First-principles data

| crystal | space group | case | expt. | theory | remark | result |
|---|---|---|---|---|---|---|
| MoPt2Se4Te2 | Cm, monoclinic | - | - | r2SCAN+rVV10 | doubtful: it includes the strain energy of another functional's geometry | ΔEf -0.34 eV atom⁻¹ |
| Hg5S2Te3 | I-4m2, tetragonal | +1.12% shear strain between [001] and [110] | - | r2SCAN | - | strain energy 0.145 meV atom⁻¹; shear stress τ 0.127 GPa |
| Au6In5 | C2/m, monoclinic | - | - | r2SCAN | - | volume per atom 21.2 Å^3/atom |
| C16H10ZnN4O2 | P-1, triclinic | +2.4% uniaxial strain along [100] | - | RS-DDH | - | calculated lowest direct bandgap 4.681 eV |
| NiSeTe | P213, cubic | - | - | PBEsol | - | ΔEf -0.27 eV atom⁻¹ |
| InGa2TeSe2 | - | two-dimensional crystal, +2% uniaxial strain in its plane, at right angles to a shortest lattice vector | - | r2SCAN | - | direction-averaged hole mass mh (harmonic mean) 0.256 m_e; strain energy 2.337 meV atom⁻¹; uniaxial stress as force per unit width (positive for tension) 1.160 N/m |
| PdSe2 | Pa-3, cubic | - | PdSe2 (Pbca): band gap 0.4 eV (powder, resistivity) | optPBE-vdW | - | calculated energy band gap 0.00 eV |
| LaMoN2 | R-3m, rhombohedral | - | - | MACE-MPA-0 (machine-learned potential) | - | Voigt–Reuss–Hill shear modulus 83.68 GPa; VRH Young's modulus 220.4 GPa; elastic modulus C11 297.2 GPa; elastic modulus C12 137.6 GPa; elastic modulus C13 164.1 GPa; elastic modulus C33 280.0 GPa |
| Cd3ZnS4 | P-43m, cubic | - | - | MS-PBEl | - | electron effective mass m* 0.16 m_e |
| V2RhCo | P4/mmm | - | - | r2SCAN | - | ΔEf -0.20 eV atom⁻¹ |
| Mn2Al | I4/mmm, tetragonal | -1% biaxial strain in the (110) plane | - | HSE06 | - | average DOS within approximately ±0.2 eV of the Fermi level 0.733 states/eV per atom; Fermi velocity averaged over the Fermi surface 3.349 10⁵ m/s; strain energy 1.975 meV atom⁻¹; mean in-plane stress σ∥ (positive = tensile) -3.880 GPa |
| Ta7Mo | I4/mmm, tetragonal | +1.5% biaxial strain in the (001) plane | - | LDA | - | average DOS within approximately ±0.2 eV of the Fermi level 1.219 states/eV per atom |
| ScPt2Ge | Cmcm, orthorhombic | - | - | mBEEF | doubtful: it includes the strain energy of another functional's geometry | ΔEf -1.13 eV atom⁻¹ |
| LiAg2TaSe4 | I-4 | - | - | PET-MAD-S 1.6 (machine-learned potential) | - | Voigt–Reuss–Hill shear modulus 10.40 GPa; VRH Young's modulus 28.58 GPa; elastic modulus C11 51.44 GPa; elastic modulus C12 33.23 GPa; elastic modulus C13 31.84 GPa; elastic modulus C33 44.34 GPa |
| S | R-3m, rhombohedral | - | S (native sulfur, orthorhombic, Fddd): density 2.1 g/cm³ (specific gravity) | r2SCAN+D3(BJ) | - | density 2.482 g/cc; mean distance to the closest neighbouring atom 1.872 angstrom; lattice parameter a 3.173 angstrom; c 14.76 angstrom; S-site bond distance averaged over the first neighbor shell 1.872 angstrom |
| LaAuCuGa2 | P4/nmm, tetragonal | +0.5% biaxial strain in the (001) plane | - | PBEsol+D3(BJ) | - | average DOS within approximately ±0.2 eV of the Fermi level 0.599 states/eV per atom |
| Ta2FeCo2 | Immm, orthorhombic | - | - | SCAN+rVV10 | - | calculated energy band gap 0.00 eV |
| Cs2InCl5 | P4/mmm | - | - | vdW-DF2 | doubtful | direction-averaged hole mass mh (harmonic mean) 1.710 m_e |
| Ba2LaTaO6 | R-3 | -1.5% biaxial strain in the (11-20) plane, other dimensions held | - | r2SCAN | doubtful: the cells may differ in a second way, such as a distortion that only some of them made, so their differences needn't come from the stated change | direction-averaged hole mass mh (harmonic mean) 1.500 m_e; strain energy 6.955 meV atom⁻¹; mean in-plane stress σ∥ (positive = tensile) -4.353 GPa |
| C3H9ClSi | P21/m, monoclinic | +3% biaxial strain in the (100) plane | - | HSE06+D3 | - | calculated lowest direct bandgap 7.165 eV; strain energy 0.441 meV atom⁻¹; mean in-plane stress σ∥ (positive = tensile) 0.414 GPa |
| CuMoSe4 | P-1, triclinic | P-1 order with 0% unlike pairs | - | optPBE-vdW | - | average DOS within approximately ±0.4 eV of the Fermi level 0.536 states/eV per atom |
| RuMo3 | P21/m, monoclinic | at 6 GPa | - | r2SCAN | - | average DOS within approximately ±0.2 eV of the Fermi level 0.847 states/eV per atom |
| UAg2Si2 | P4/nmm, tetragonal | - | - | rVV10 | - | average DOS within approximately ±0.2 eV of the Fermi level 1.008 states/eV per atom; spin polarization around the Fermi energy 58.40 %; largest single-site spin moment (m_max) 2.286 μB |
| Na2CuBr4 | Cmmm, orthorhombic | - | - | BEEF-vdW | - | total magnetic moment per atom 0.14 Bohr magnetons per atom |
| HgCd2S2Se | R3m, rhombohedral | - | - | EV93 | - | electron effective mass m* 0.10 m_e |
| ZnGd3O | R-3m, rhombohedral | - | - | LDA+U+SOC | - | average DOS within approximately ±0.4 eV of the Fermi level 0.623 states/eV per atom; largest single-site spin moment (m_max) 6.942 μB; max. abs. orbital moment on a single atom 0.002 μB |
| ZrPd2Cu | I4/mmm, tetragonal | - | - | SevenNet-0 (machine-learned potential) | - | volume per atom 16.0 Å^3/atom |
| CaTiAs2O8 | C2/m | - | - | PBEsol | - | median energy of optical transitions 7.423 eV |
| Tl2Sc2As2O | I4/mmm, tetragonal | - | - | HSE06 | - | average DOS within approximately ±0.2 eV of the Fermi level 0.071 states/eV per atom |
| MnFe3PtNi3 | Cm, monoclinic | - | - | HSE06 | not the ground state; doubtful: it includes the strain energy of another functional's geometry | ΔEf -0.10 eV atom⁻¹ |
| Ir3Se2Te4 | C2/m, monoclinic | - | - | r2SCAN | - | volume per atom 22.6 Å^3/atom |
| CuZnO2 | I41/amd, tetragonal | - | - | SevenNet-l3i5 (machine-learned potential) | - | ΔEf -0.84 eV atom⁻¹ |